Within hybrid DFT (HSE06), AgAuSc$_{2}$O$_{4}$ (silver gold scandium oxide) in P-6m2, No. 187 is found to have a theoretical bandgap energy of 2.72 eV. Within HSE06@PBE, Al$_{5}$InP$_{6}$ (aluminum indium phosphide) in P31m, No. 157 is found to have a theoretical bandgap energy of 2.57 eV. A nanosheet of ordered AlTe$_{0.25}$Se$_{0.5}$S$_{0.25}$ was studied in GLLB-SC, where its hole effective mass m$_{h}$* harmonically averaged over directions equals 0.266 m0. zincblende cadmium sulfide ((111) biaxial strain, ε$_{∥}$ = +1.5%, ε$_{⊥}$ = 0) was studied in Stillinger-Weber (force field), where its elastic strain energy equals 5.213 meV atom⁻¹ and its average in-plane stress (σ$_{xx}$ + σ$_{yy}$)/2 (tensile > 0) equals 2.182 GPa. Within HSE06@PBE, a nanosheet of gallium selenide is found to have a VBM depth below vacuum of 6.30 eV. delta-tungsten mononitride in P-6m2, No. 187 ((0001) in-plane biaxial strain of +1.6%) was studied in DFT (PBEsol), where its density of states N(E) averaged over approximately E$_{F}$ ± 0.2 eV equals 0.503 states/eV per atom, its ⟨v$_{F}$⟩ equals 7.077 10⁵ m/s and its average in-plane stress (σ$_{xx}$ + σ$_{yy}$)/2 (tensile > 0) equals 9.988 GPa. NbPS in Immm, No. 71 (+1.5% uniaxial strain parallel to [100]) was studied in DFT (PBEsol), where its a equals 3.447 Å, its b-axis lattice constant equals 4.677 Å, its cell parameter along the c axis equals 11.82 Å, its volumetric mass density equals 5.435 g/cm3, its avg. NN distance r$_{NN}$ equals 2.448 Å and its shortest bond length from P to its first coordination sphere equals 2.226 Å. When NbPS (Immm) is measured, a = 3.438, b = 4.725, c = 11.88 Å (diffraction, on the paper's own axes). When unstrained NbPS (Immm) is measured, the density is 5.29 g/cm³ (powder). TaWS4 in P-6m2 was studied in rev-vdW-DF2, where its density of states N(E) averaged over approximately E$_{F}$ ± 0.2 eV equals 0.393 states/eV per atom, its arithmetic mean of the Voigt and Reuss shear moduli equals 35.75 GPa, its E$_{VRH}$ equals 89.53 GPa, its stiffness matrix element C11 equals 221.8 GPa, its stiffness matrix element C12 equals 63.44 GPa and its stiffness matrix element C13 equals 10.23 GPa.